Calculated properties

Pb₂Cs₂Cl₃Br₃ (space group Pmm2); revPBE; computed energy band gap 1.85 eV [experiment: CsPbBr1.5Cl1.5 (alloy, Pnma): band gap 2.6 eV (diffuse reflectance)]
TiZrBa₂O₆ (space group P4mm); WC; computed energy band gap 1.73 eV [experiment: TiZrBa2O6 (alloy, Pm-3m): band gap 3.3 eV (diffuse reflectance)]
Cu₃KO₂ (space group R3̄m); HSE; computed energy band gap 3.01 eV
MoSSe (space group P63mc); rev-vdW-DF2; computed energy band gap 0.79 eV [experiment: MoSSe (P3m1): optical gap 1.68 eV (film, 1 layer, photoluminescence)]
Fe4PtNi3 (space group C2/m); vdW-DF-C09; computed energy band gap 0.00 eV
CoAlY₂O₆ (space group P6̄m2), fixed Y₂MnCoO₆ cell; r²SCAN; computed energy band gap 0.00 eV
nevskite (BiSe); PBE+D4; computed energy band gap 0.00 eV
ZnMgSiO₄ (space group Imma), -1.2% uniaxial strain parallel to [010]; r²SCAN; computed energy band gap 4.04 eV
ZrPCl (space group P3m1); HSE; computed energy band gap 2.43 eV
GaSb (space group Cmcm); GGA-PBEsol; computed energy band gap 0.00 eV [experiment: GaSb (zinc-blende, F-43m): band gap 0.68 eV (direct)]
TaAlO₄ (space group C2/m), (001)-plane biaxial strain: -0.75%; GGA-PBE; computed energy band gap 4.09 eV
TiMgO₃ (space group P4mm); HSE; computed energy band gap 4.74 eV [experiment: TiMgO3 (R-3): band gap 3.7 eV (298 K)]
rhombohedral GeSe (space group R3m), (0001)-plane biaxial strain: +1%; GW (G0W0@PBE) (remark: doubtful: the gap is so narrow that the bands may be crossed or inverted); computed energy band gap 0.14 eV [experiment: unstrained GeSe (Pnma): band gap 1.13 eV (single crystal, room-temperature absorption)]
SiGe (space group P6̄m2), (101̄0)-plane biaxial strain: -1%; GW (G0W0@PBE); computed energy band gap 0.70 eV [experiment: Si0.5Ge0.5 (alloy, amorphous): optical gap 1.43 eV (film, hydrogenated a-Si,Ge:H, about 50 at.% Ge, magnetron sputtered, Tauc plot)]
Co₂RhRu (space group P3m1), (0001)-plane biaxial strain: -1.5%; GGA-PBE; computed energy band gap 0.00 eV
GaSrLiP₂ (space group I4̄m2), +1% uniaxial strain parallel to [110]; r2SCAN+D3(BJ); computed energy band gap 1.00 eV
InAl3O6 (space group R3); LDA; computed energy band gap 3.84 eV
HfZr2Ti3N6 (space group Cm), +1.5% biaxial strain in the (001) plane; SCAN; computed energy band gap 0.00 eV
GaIn₅As₆ (space group P4̄m2); PBEsol0; computed energy band gap 1.05 eV
ZnMgO₂ (space group P3m1), +3.6% strain along [0001], no Poisson relaxation; GW (G0W0@PBE); computed energy band gap 3.20 eV [experiment: Mg0.5Zn0.5O (alloy): band gap 4.5 eV (film, metastable solid solution)]
SnTiCa₂O₆ (space group P4/mmm), at 9 GPa; GGA-PBE; computed energy band gap 1.95 eV
Zn₂SeTe (space group P3m1); GGA-PBEsol; computed energy band gap 0.45 eV [experiment: ZnSe0.5Te0.5 (alloy, F-43m): band gap 2.12 eV]
AlBN₂ (space group P3m1), at 4 GPa; mBJ; computed energy band gap 5.69 eV
ilmenite-type NbLiO₃, (0001)-plane biaxial strain: -1.2%; r2SCAN+D3(BJ); computed energy band gap 4.43 eV [experiment: unstrained NbLiO3 (R3c): optical gap 3.7 eV (single crystal)]
Sn₂GeSi (space group P3m1), at 1.5 GPa; PBEsol0 (remark: doubtful: the run may have ended in a false, metastable or unconverged electronic or spin state); computed energy band gap 0.00 eV
Mn2FeTe3 (space group R-3c), at 4 GPa; GGA-PBE; computed energy band gap 0.00 eV
SnOSe (space group Cm); HSE06@PBE (remark: doubtful: the step to a band edge, which was taken from another method's bands, may not hold here); computed energy band gap 0.38 eV
TaBiPb₂O₆ (space group P4/mmm); HSE; computed energy band gap 0.00 eV
NiRh₄Fe₅ (space group P4/m); AM05; computed energy band gap 0.00 eV
Cu2O (space group Pn-3m), +2.4% biaxial strain in the (111) plane; HSEsol; computed energy band gap 1.98 eV [experiment: unstrained Cu2O (Pn-3m): band gap 2.17 eV (0 K, direct)]
W₃CrC₂N₂ (space group Fmm2), (001)-plane biaxial strain: -2.4%; r²SCAN; computed energy band gap 0.00 eV
RuTaS₄ (space group P2₁/c), at 5 GPa; HSE; computed energy band gap 0.00 eV